C6H12N6O9Pb (P-1): calculated and measured properties

Volume: calculated: r2SCAN+rVV10 9.63 Å³/atom | expt.: 9.94 Å³/atom (110 K, diffraction)